Q: What does BLYP give for L10 CoNi?
A: The total magnetic moment per atom is 1.1 Bohr magnetons per atom.
When Co0.5Ni0.5 (alloy, Fm-3m) is measured, the saturation moment per atom is 1.14 μB.

Q: What does PET-OMAD-S (machine-learned potential) give for AlW3 (R-3m, #166)?
A: The formation energy is 0.2 eV per atom.

Q: What does PBE give for zinc silicate (I-42d, #122) (+1.2% strain applied along the [001] axis)?
A: The mean atomic volume is 12 Å3/atom.
In the lab, unstrained Zn2SiO4 (R-3) shows a volume of 12.42 Å³/atom (diffraction).

Q: What does PBE0@PBE give for zinc-blende ZnS (F-43m) (+1.6% uniaxial strain along [001], other dimensions held)?
A: The calculated lowest direct bandgap is 3.801 eV.
As measured, unstrained ZnS (cubic, F-43m) has a band gap of 3.8 eV (single crystal).